Simulation summary

When Ir2ZnB2 (I4/mmm) is measured, the volume is 11.08 Å³/atom (diffraction). When Ir₂ZnB₂ (space group No. 139) is calculated with r²SCAN, the atomic volume is 11 A^3/atom.